Computed values

Calculations on D03 Fe<sub>3</sub>Si with rVV10 yield an electronic density of states near the Fermi level (within about 0.2 eV) of 0.861 states/eV per atom, an average Fermi velocity of 2.242 10⁵ m/s, a spin polarization near E<sub>F</sub> of 1.58 %, an isotropic shear modulus μ (Hill approximation) of 97.94 GPa, an isotropic Young's modulus in the Voigt–Reuss–Hill (VRH) scheme of 254.4 GPa and a second-order elastic constant C<sub>11</sub> of 283.6 GPa. Measurements on it find a shear modulus of 88 GPa (experimental value quoted from Rausch and Kayser), a Young's modulus of 200 GPa (polycrystal, 293 K, flexural resonance) and a C11 of 232 GPa (single crystal, 293 K, ultrasonic).

With PBEsol, we obtain for MoCoGaC (space group P-3m1, No. 164) a second-order elastic constant C<sub>33</sub> of 328.6 GPa, a second-order elastic constant C<sub>44</sub> of 105.4 GPa, a Voigt-Reuss-Hill Poisson ratio ν<sub>VRH</sub> of 0.295, a v<sub>L</sub> (polycrystal) of 6.276 km s⁻¹, a v<sub>t</sub> (polycrystal) of 3.386 km s⁻¹ and a Debye temperature (elastic) of 497.6 K.